Computed values

1. CdAg2Au (#156): DFT (PBE) lowest zone-center optical phonon frequency (negative if imaginary) 42.67 cm-1
2. TlO4Cl (F-43m), +1.5% biaxial strain in the (110) plane: DFT (PBE) lowest zone-center optical phonon frequency (negative if imaginary) -70.12 cm-1, ε∞ (isotropic average) 2.485, static refractive index n(0) averaged over directions 1.576 [measured: unstrained TlO4Cl (Pnma): refractive index = 1.64 (powder, at 589 nm, least principal value, grain immersion in white light)]